First-principles data

Calculations on HfGeO4 (I41/a) with hybrid DFT (HSE06) yield a calculated smallest valence-to-conduction band separation at the same k-point of 6.36 eV.
With DFT (PBE), we obtain for Y2Ni3B6 (Cmmm) a net magnetization of 0.00 μB per atom.
With DFT (PBE), we obtain for GaTeI (Pmn21) a mass per unit volume of 4.50 g/cc and a cohesive energy of 2.55 eV atom⁻¹. Experimentally, GaTeI (phase not stated) has a density of 4.75 g/cm³.
With hybrid DFT (HSE06), we obtain for calcite-type nitrate of soda a calculated electronic band gap of 5.16 eV.
With r2SCAN+U, we obtain for manganotapiolite (manganese(II) tantalate) a ΔEf of -2.99 eV atom⁻¹.
Calculations on HfCdCu2Te4 (P-42m) with hybrid DFT (HSE06) yield a calculated smallest valence-to-conduction band separation at the same k-point of 2.29 eV.
With DFT (r2SCAN), we obtain for barium fluorotitanate (BaTiF6) (R-3m) a mass per unit volume of 4.34 g/cc, an energy relative to competing phases of -96 meV per atom and a cohesive energy of 5.47 eV atom⁻¹.
Calculations on Co2MnH3 (Pnma) with DFT (r2SCAN) yield a ΔEf of -0.01 eV atom⁻¹.
With DFT (r2SCAN), we obtain for Ag2V4O11 (Cm) a mass per unit volume of 4.39 g/cc, an energy relative to competing phases of 40 meV per atom and a cohesive energy of 5.35 eV atom⁻¹.
Calculations on TiFe3O6 (R3) with r2SCAN+rVV10 yield a ΔEf of -2.16 eV atom⁻¹.
With DFT (PBE), we obtain for Ta2BAs (P63/mmc) a bulk modulus of 204 GPa.
Calculations on InNi4Lu (F-43m) with DFT (PBE) yield a net magnetization of 0.00 μB per atom.
With DFT (r2SCAN), we obtain for LiNaB2O4 (P21) a volume per atom of 10.5 A^3/atom.
With DFT (r2SCAN), we obtain for CoSc2 (I4/mcm) a ΔEf of -0.13 eV atom⁻¹. Measurements on it find a formation enthalpy of -80.09 kJ/mol, or -0.2767 eV/atom (powder, direct synthesis calorimetry).
Calculations on rubidium fluoroborate (RbBF4) (I41/amd) (gap: HSE06, wavelength: 280, thickness: 500) with r2SCAN with independent particles and HSE06's gap, where absorption reaches 1 per μm yield a photon energy at α = 1 × 10⁴ cm⁻¹ of 11.03 eV.
Calculations on LiSiBO4 (I-4) with hybrid DFT (HSE06) yield a calculated electronic band gap of 8.64 eV.
Calculations on Cs4PtI2 (Pbam) with DFT (PBE) yield a ΔEf of -0.91 eV atom⁻¹.
Calculations on Rb2Mo3As3 (P-6m2) with r2SCAN+rVV10 yield a mass per unit volume of 5.47 g/cc, an energy relative to competing phases of -13 meV per atom, a cohesive energy of 4.02 eV atom⁻¹ and a density of states at the Fermi energy of 0.34 per eV per atom.
Calculations on Au2RbAs (Pnma) with hybrid DFT (HSE06) yield a calculated electronic band gap of 2.04 eV.
Calculations on Ba2SrHf2SnO9 (P-3m1) with DFT (r2SCAN) yield a net magnetization of 0.00 μB per atom.
With r2SCANh, we obtain for SrLu2O4 (Pnma) a calculated electronic band gap of 5.03 eV.
Calculations on Ir2RhB3 (P63/mmc) with DFT (r2SCAN) yield a ΔEf of -0.30 eV atom⁻¹.
With DFT (r2SCAN), we obtain for BiLu3O6 (Ibca) a net magnetization of 0.00 μB per atom.
Calculations on RbZn2Sb2 (I4/mmm) with r2SCAN+rVV10 yield a bulk modulus of 31 GPa.